| Crystal | Symmetry | System | expt. | Method | Remark | Result |
|---|---|---|---|---|---|---|
| cubic Nb4Rh4Bi3Sb | No. 215 | - | - | PET-OMat-S (machine-learned potential) | - | energy of formation -0.10 eV per atom |
| trigonal Mg2Al2Se3Te2 | No. 164 | - | - | rev-vdW-DF2 | without LO-TO splitting | top optical phonon 450 cm⁻¹ |
| BiInS3 | Cmc21 | - | - | SCAN+rVV10 | - | mean electron mass 0.58 electron masses |
| tetragonal LiLaTiO4 | No. 129 | - | - | PBEsol | - | calculated band gap 2.35 eV |
| tetragonal Zr2AgCu | No. 99 | - | - | MS-PBEl | - | density of states within about 0.2 eV of the Fermi level 0.571 states/eV per atom; mean Fermi velocity 4.850 10⁵ m/s |
| orthorhombic Pt2AgZn | No. 25 | - | - | PBEsol | - | volume 15.0 Å³ per atom |
| monoclinic HfZr2TiO8 | No. 6 | (001) in-plane biaxial strain of +2% | - | r²SCAN | - | energy relative to the unstrained cell 4.894 meV/atom; mean in-plane stress, positive in tension 1.974 GPa |
| cubic LuAl | No. 221 | +1.6% uniaxial strain parallel to [001] | - | r²SCAN | doubtful; without LO-TO splitting | top optical phonon 242 cm⁻¹ |
| tetragonal AgPN2 | No. 122 | - | - | PBEsol | - | mean electron mass 0.46 electron masses |
| anti-NiAs-type NbN | - | +0.8% uniaxial strain parallel to [0001] | unstrained NbN (P63/mmc): volume = 10.55 Å³/atom (diffraction) | PBEsol | - | volume 10.5 Å³ per atom |
| MgZn4HgO6 | C2 | - | - | r2SCAN+D3(BJ)-ATM | doubtful: the cell and its end members may not have kept one structure | energy of mixing from Mg5HgO6 and Zn5HgO6 in the C2/m structure -0.154 meV/atom |
| SrCaRh2Zn | Imm2 | - | - | PBEsol | - | energy of formation -0.35 eV per atom |
| rhombohedral Sc2SbAsO6 | No. 160 | (10-10) in-plane biaxial strain of +1.6% | - | PET-OMat-S+D3(BJ) (machine-learned potential) | - | lowest optical phonon at the zone centre (negative if imaginary) 60.86 cm⁻¹ |
| wurtzite GaAs | No. 186 | (11-20) in-plane biaxial strain of +1.5% | - | LDA | - | lowest optical phonon at the zone centre (negative if imaginary) 57.18 cm⁻¹ |
| PbCdSn2Te4 | P2/m | -1.6% uniaxial strain along [001] | - | LDA | - | volume 29.8 Å³ per atom |
| tetragonal XeF2 | No. 139 | at p = 6 GPa | - | r²SCAN | - | calculated band gap 2.83 eV |